Simulation summary

HSE06 hybrid DFT gives LaZrNbO6 [P-31c] (on the lattice of LaTiNbO6) a theoretical smallest direct gap of 5.553 eV, a hole mass (harmonic mean over directions) of 0.888 m_e, a shear modulus (Hill average) of 57.13 GPa, a Young's modulus (Hill average) of 155.7 GPa, an elastic constant C11 of 326.0 GPa and an elastic constant C12 of 203.1 GPa.

DD-RSH-CAM predicts that beta-BaHfP2O8 has a theoretical smallest direct gap of 8.615 eV and a median energy of the optical transitions of 15.91 eV.

HSE03 gives Cd5S4Se [I4/m] (-1% uniaxial strain along [001]) a theoretical smallest direct gap of 1.170 eV and a median energy of the optical transitions of 5.177 eV.

PBE0 gives orthorhombic ordered Sr0.75Ca0.25O [Cmmm] a theoretical smallest direct gap of 5.536 eV.

r2SCAN+D3(BJ) gives monoclinic CH3BCl5NSi [P21/m] a theoretical smallest direct gap of 5.591 eV.

SCAN predicts that chalcopyrite CuAlSe2 [I-42d] (-0.5% uniaxial strain along [001]) has a theoretical smallest direct gap of 1.479 eV. Experiment gives unstrained CuAlSe2 (chalcopyrite, I-42d) a band gap of 2.67 eV.

DSH gives AlNbO4 [P21212] (-0.5% biaxial strain in the (100) plane) a theoretical smallest direct gap of 4.860 eV.

B1WC gives orthorhombic Cs3 O4 Sb1 [Imm2] (fixed Cs3BiO4 cell) a theoretical smallest direct gap of 4.172 eV.

HSE06 hybrid DFT predicts that orthorhombic ordered Hf0.5Zr0.5O2 [Cmmm] ([100], [001] shear strain component = +2.25%) has a theoretical smallest direct gap of 5.322 eV, a hole mass (harmonic mean over directions) of 1.853 m_e, an energy relative to the unstrained cell of 2.221 meV/atom and a shear stress of 2.511 GPa.

r2SCAN meta-GGA gives orthorhombic ordered Mg0.5Zn0.5O [Pmmn] a theoretical smallest direct gap of 3.652 eV. When Mg0.5Zn0.5O (alloy, P63mc) is measured, the band gap is 4.5 eV (film).

DFT (PBEsol) gives Sr2YTaO6 [P21/c] (at 8 GPa) a theoretical smallest direct gap of 4.040 eV. Experiment gives Sr2YTaO6 (P21/c) at ambient pressure a band gap of 4.7 eV (powder, diffuse reflectance).

HSE06+D3 predicts that hexagonal Mo1 Se6 W2 [P-6m2] (at 1.5 GPa) has a theoretical smallest direct gap of 1.922 eV and a hole mass (harmonic mean over directions) of 0.815 m_e.

DFT-LDA predicts that trigonal Al6 S1 Se3 Te2 [P3m1] (+2% biaxial strain in (0001), no Poisson relaxation) has a theoretical smallest direct gap of 1.266 eV.

r2SCAN meta-GGA predicts that trigonal Al1 Ga4 In1 N6 [P3] has a theoretical smallest direct gap of 2.195 eV.

PBE0-1/3 predicts that C36H30Te6 [P-1] has a theoretical smallest direct gap of 2.838 eV.

BLYP+D3 predicts that tetragonal ordered Sr0.5Ca0.5S2 [P4/nbm] has a theoretical smallest direct gap of 1.566 eV.

HSE06 hybrid DFT gives trigonal As2 Li3 Y1 [P-3m1] a theoretical smallest direct gap of 1.780 eV, a hole mass (harmonic mean over directions) of 0.270 m_e, a shear modulus (Hill average) of 49.62 GPa, a Young's modulus (Hill average) of 116.2 GPa, an elastic constant C11 of 133.5 GPa and an elastic constant C12 of 25.68 GPa.

HSE06 hybrid DFT gives orthorhombic Ba2 Bi2 Sn1 [Cmc21] a theoretical smallest direct gap of 0.597 eV.

DD-r2SCANH gives monoclinic tantalum(V) oxide [C2/m] (uniaxially strained by -2.4% along [100]) a theoretical smallest direct gap of 5.827 eV. When unstrained Ta2O5 (Amm2) is measured, the band gap is 4.0 eV (powder, diffuse reflectance).

PBE0 predicts that ordered chalcopyrite zinc tin phosphide (under biaxial strain of +1% in the (110) plane) has a theoretical smallest direct gap of 2.160 eV. Experimentally, unstrained ZnSnP2 (chalcopyrite, I-42d) has a band gap of 1.45 eV.

HSE12 gives I-copper tungsten sulfide a theoretical smallest direct gap of 2.939 eV.

r2SCAN meta-GGA gives orthorhombic Ag2 Ge1 O4 Pb1 [I222] (at 12 GPa) a theoretical smallest direct gap of 1.529 eV.

rVV10 gives triclinic C18H10Cl2O2Se2 [P-1] (at 2 GPa) a theoretical smallest direct gap of 0.968 eV.

r2SCAN meta-GGA predicts that orthorhombic Br1 La1 Se1 [Pnma] has a theoretical smallest direct gap of 1.875 eV.

r2SCAN0 gives Rb2HfCl4Br2 [C2/m] a theoretical smallest direct gap of 6.021 eV.

HSE06+D3 gives tellurobismuthite (bismuth(III) telluride) (uniaxially strained by +1.6% along [0001]) a theoretical smallest direct gap of 0.933 eV, a hole mass (harmonic mean over directions) of 0.221 m_e, an energy relative to the unstrained cell of 0.712 meV/atom and a uniaxial stress, positive in tension of 0.361 GPa. In the lab, unstrained Bi2Te3 (R-3m) shows a smallest direct gap of 0.18 eV and a hole mass of 0.21 m_e (300 K).

HSE06 hybrid DFT predicts that tetragonal As1 Bi1 Ca2 O1 Sr2 [I4mm] has a theoretical smallest direct gap of 1.605 eV and a median energy of the optical transitions of 4.466 eV.

DD-r2SCANH predicts that monoclinic Na1 O8 P3 [C2/m] has a theoretical smallest direct gap of 9.159 eV and a median energy of the optical transitions of 17.92 eV.

HSE06 hybrid DFT gives tetragonal Ag1 Bi1 Se2 [P-421m] a theoretical smallest direct gap of 1.039 eV.

r2SCAN+rVV10 predicts that orthorhombic N2 O1 Ta1 Y1 [Pmc21] (at 20 GPa) has a theoretical smallest direct gap of 1.716 eV. In the lab, N2 O1 Ta1 Y1 (alloy, Pnma) at ambient pressure shows a band gap of 2.1 eV (diffuse reflectance).

PBE0@PBE predicts that PbSb2O6-type strontium metaantimonate has a theoretical smallest direct gap of 5.672 eV.

rVV10 predicts that rhombohedral I2 Sr2 Te1 [R-3m] has a theoretical smallest direct gap of 3.095 eV.